| crystal | space group | system | observed | method | remark | result |
|---|---|---|---|---|---|---|
| Hf$_{2}$ZrTaSi$_{4}$ | Pmmm | at 12 GPa | - | PBE+SOC | - | computed E$_{g}$ 0.00 eV |
| LiPtGa$_{2}$ | Fm$\bar{3}$m | - | volume = 13.87 Å³/atom (diffraction) | DFT (r2SCAN) | - | volume 14.3 Å^3/atom |
| AuMn | Pm-3m | - | AuMn (CsCl type, tetragonally distorted at room temperature, P4/mmm): ordered moment = 4.6 μB (for Mn, extrapolated to 0 K) | DFT (PBEsol) | not the ground state | single-crystal elastic constant C12 131.5 GPa; single-crystal elastic constant C44 83.60 GPa; max. atomic spin moment m$_{s}$ 3.801 Bohr magnetons; ν (Hill average) 0.377 |
| monostrontium ruthenate | I4/mcm | -2% biaxial strain in the (001) plane | unstrained SrRuO3 (Pnma): volume = 12.08 Å³/atom (diffraction) | DFT (PBEsol) | - | volume 11.6 Å^3/atom |
| GaAlO$_{3}$ | R32 | at 7.5 GPa | - | DFT (PBE) | - | frequency of the lowest Γ-point optical mode (negative values denote imaginary frequencies) 191.5 cm^-1 |
| B4SbAs2P | P-42m | - | - | PET-OMat-S (machine-learned potential) | - | frequency of the lowest Γ-point optical mode (negative values denote imaginary frequencies) 161.2 cm^-1 |
| PbZrO2Se | P4/mmm | at 10 GPa | - | MACE-MPA-0 (machine-learned potential) | - | volume 17.8 Å^3/atom |
| SnGe$_{5}$Se$_{2}$Te$_{4}$ | Cm | +2% uniaxial strain along [001] | - | DFT (LDA) | - | volume 25.8 Å^3/atom |
| omega-phase zirconium | - | - | - | PET-MAD-S 1.6 (machine-learned potential) | without LO-TO splitting | top zone-centre optical mode 155 cm^-1 |
| HfSnS4 | P3m1 | +1.5% shear strain between [1-100] and [11-20] | - | rev-vdW-DF2 | - | computed E$_{g}$ 1.01 eV |
| MnPt | Pm-3m | - | - | DFT (PBEsol) | not the ground state | magnetic moment 2.23 μ_B/atom |
| TaSnS2Te2 | Imm2 | - | - | DFT (PBEsol) | - | volume 28.1 Å^3/atom |
| Ag$_{2}$Cu$_{3}$Se$_{4}$ | P$\bar{4}$3m | +1.6% biaxial strain in the (001) plane, other dimensions held | - | DFT (PBEsol) | - | mean NN distance 2.512 Å; minimum distance from Se to its nearest neighbors 2.510 Å; maximum first-shell bond length around selenium 2.514 Å |
| Ba$_{2}$H$_{3}$NS$_{6}$ | P$\bar{6}$2m | - | - | MACE-MPA-0 (machine-learned potential) | - | frequency of the lowest Γ-point optical mode (negative values denote imaginary frequencies) -64.52 cm^-1 |
| Ba$_{2}$GaTaO$_{6}$ | P4/mmm | - | - | DFT (PBEsol) | doubtful | conduction-band effective mass 0.42 m₀ |
| Li$_{2}$AgCl$_{3}$ | Immm | - | - | GW (G0W0 from PBE) | - | computed E$_{g}$ 4.47 eV |
| InGa$_{3}$B$_{2}$Sb$_{6}$ | P3m1 | - | - | PET-OMAD-S (machine-learned potential) | - | K$_{0}$ 57 GPa |
| TlAlPAs | P3m1 | - | - | DFT (PBE) | - | volume 25.7 Å^3/atom |
| Cr$_{3}$CN$_{2}$ | P$\bar{3}$m1 | - | - | DFT (PBEsol) | - | density of electronic states g(E) within roughly 0.4 eV on either side of the Fermi level 0.898 states/eV per atom; spin polarization near E$_{F}$ 43.38 %; max. atomic spin moment m$_{s}$ 1.894 Bohr magnetons |
| Ca$_{2}$V$_{2}$O$_{5}$ | Pbam | -2.4% uniaxial strain along [100] | - | DFT (PBE) | not the ground state | magnetic moment 0.38 μ_B/atom |
| c-hafnium(IV) oxide | - | - | HfO2 (phase not stated): electronic permittivity = 4 (refractive index squared), refractive index = 1.95 (infrared) | DFT (r2SCAN) | - | frequency of the lowest Γ-point optical mode (negative values denote imaginary frequencies) 238.3 cm^-1; average electronic part of the relative permittivity 4.912; long-wavelength refractive index n$_{∞}$ averaged over polarisation directions 2.216; Δn (n$_{e}$ − n$_{o}$) 0.000 |
| Hf$_{2}$ZrNbSe$_{8}$ | P$\bar{4}$m2 | - | - | DFT (PBEsol) | doubtful: the result may have an error that comes from the set-up or the analysis | average first-shell bond length around the Se site 3.004 Å |
| lead zirconate titanate 50/50 | P2$_{1}$/c | - | - | DFT (PBEsol) | doubtful | conduction-band effective mass 0.73 m₀ |
| FePdB$_{2}$ | Amm2 | - | - | DFT (PBE) | - | formation energy per atom -0.11 eV per atom |